Calculated properties

ordered Cs0.75K0.25H (Pm-3m)
functional: DFT (PBEsol)
electron band mass: 0.51 mₑ

Ag1 Cu1 Rh1 Si1 (F-43m)
functional: DFT (PBEsol)
electronic DOS in a window of about ±0.2 eV centered on the Fermi energy: 0.461 states/eV per atom
⟨v_F⟩: 7.143 10⁵ m/s
arithmetic mean of the Voigt and Reuss shear moduli: 27.76 GPa
isotropic Young's modulus in the Voigt–Reuss–Hill (VRH) scheme: 79.41 GPa
c11: 197.0 GPa
c12: 186.3 GPa

NaClF (I4/mmm)
functional: PBEsol+D3(BJ)
heat of formation: -2.02 eV atom⁻¹

IrAsO4 (I41md)
functional: rMS-RPBEl
heat of formation: -0.65 eV atom⁻¹

PdPtSn4 (P4/mmm)
functional: DFT (PBEsol)
heat of formation: -0.46 eV atom⁻¹

B2 S6 Sn1 Ti1 (R-3), -0.5% biaxial strain in the (0001) plane
functional: HSE06 hybrid DFT
lattice strain Δd/d_0 of the (0001) planes: 0.655 %

Hg3 I3 N1 (Pm)
functional: DFT (PBEsol)
atomic volume: 30.2 Å3/atom

2H-WTe2, +2.4% biaxial strain in the (0001) plane
functional: r2SCAN+rVV10
strain energy per atom: 14.24 meV per atom
mean in-plane stress σ_∥ (positive = tensile): 3.583 GPa

Ni1 Pt3 Ta6 (Amm2), +1.5% biaxial strain in the (100) plane
functional: r2SCAN meta-GGA
atomic volume: 16.8 Å3/atom

PbCl4 (I-42m), at 1.5 GPa
functional: HSE06+BSE
ground-state direct-exciton binding energy: 1.204 eV
E_opt (first bright exciton): 2.051 eV

Cu1 Ge1 Ni1 (Amm2)
functional: SevenNet-l3i5 (machine-learned potential)
remark: without LO-TO splitting
maximum zone-center phonon frequency (no LO-TO splitting): 333 cm^-1

Ag1 Cu2 (Immm)
functional: MACE-MPA-0 (machine-learned potential)
atomic volume: 14.1 Å3/atom

O5 Sc2 Si1 (I41/amd)
functional: mBEEF
heat of formation: -3.56 eV atom⁻¹

Mg1 S1 Se2 Zn2 (I-4m2), +2% biaxial strain in the (100) plane
functional: r2SCAN meta-GGA
atomic volume: 23.3 Å3/atom

In1 Mg1 Pt2 (P4/mmm), on the lattice of MgNi2In
functional: vdW-DF-cx
electronic DOS in a window of about ±0.2 eV centered on the Fermi energy: 0.364 states/eV per atom
⟨v_F⟩: 8.147 10⁵ m/s

LiScSTe (Cc)
functional: r2SCAN meta-GGA
atomic volume: 27.9 Å3/atom

Al1 As1 Bi1 Ga1 (P3m1)
functional: PET-OMAD-S (machine-learned potential)
c44: 13.84 GPa
Poisson's ratio (Voigt–Reuss–Hill average): 0.320
longitudinal sound speed in the polycrystalline material: 3.583 km/s
transverse wave speed c_T in a polycrystalline solid: 1.845 km/s
θ_D from elastic constants: 205.2 K

ordered Ti0.5Zr0.5SnAs (P4mm), on the lattice of TiZrSn2Sb2
functional: DFT (PBEsol)
remark: without LO-TO splitting
maximum zone-center phonon frequency (no LO-TO splitting): 209 cm^-1

Ba1 Pt1 Si1 Zn2 (I4mm), on the lattice of BaPtZn2Ge
functional: BLYP
electronic DOS in a window of about ±0.2 eV centered on the Fermi energy: 0.436 states/eV per atom

Ag1 Au2 W1 (P4/mmm)
functional: PET-MAD-S 1.6 (machine-learned potential)
remark: without LO-TO splitting
maximum zone-center phonon frequency (no LO-TO splitting): 151 cm^-1

C3 Mg1 N6 Zn2 (C2/m)
functional: PET-MAD-S 1.6 (machine-learned potential)
arithmetic mean of the Voigt and Reuss shear moduli: 39.72 GPa
isotropic Young's modulus in the Voigt–Reuss–Hill (VRH) scheme: 106.5 GPa
highest zone-center phonon frequency of the computed cell: 2037 cm^-1
enthalpy of mixing ΔH_mix from the R-3m end members MgCN2 and ZnCN2: 3.315 meV per atom
Poisson's ratio (Voigt–Reuss–Hill average): 0.341
longitudinal sound speed in the polycrystalline material: 6.787 km/s

Cs2P2SO5 (Imm2), +1% biaxial strain in the (001) plane
functional: DFT (PBEsol)
strain energy per atom: 0.448 meV per atom
mean in-plane stress σ_∥ (positive = tensile): 0.302 GPa

C1 Mg1 N2 (R-3m), +1% biaxial strain in the (11-20) plane
functional: MS2
calculated direct gap E_g,dir: 4.802 eV

NiBiIn4 (P4/mmm)
functional: PET-OMat-S (machine-learned potential)
atomic volume: 26.2 Å3/atom

Cl6 Li2 Re1 (R-3)
functional: r2SCAN+rVV10
remark: doubtful
electron band mass: 2.49 mₑ

RbHS (P21/m), +0.75% biaxial strain in the (010) plane
functional: DFT (PBEsol)
atomic volume: 25.7 Å3/atom

3R-MoSSe (R3m), +0.75% biaxial strain in the (0001) plane
functional: PET-OMat-S+D3(BJ) (machine-learned potential)
atomic volume: 18.7 Å3/atom

Au1 Cu1 (Pm-3m)
functional: r2SCAN meta-GGA
atomic volume: 14.5 Å3/atom
measured: Au1 Cu1 (P4/mmm): volume 14.39 Å³/atom (diffraction)

Se5 Te1 Ti3 (P3m1)
functional: r2SCAN+rVV10
electronic DOS in a window of about ±0.2 eV centered on the Fermi energy: 0.291 states/eV per atom

ordered Sn0.375Ge0.625 (P-43m)
functional: PET-OMat-S (machine-learned potential)
remark: without LO-TO splitting
maximum zone-center phonon frequency (no LO-TO splitting): 236 cm^-1

SnZr2Se3Te3 (Cm)
functional: r2SCAN+rVV10
atomic volume: 29.2 Å3/atom

RbCs2P (Fm-3m)
functional: DFT (PBEsol)
heat of formation: -0.12 eV atom⁻¹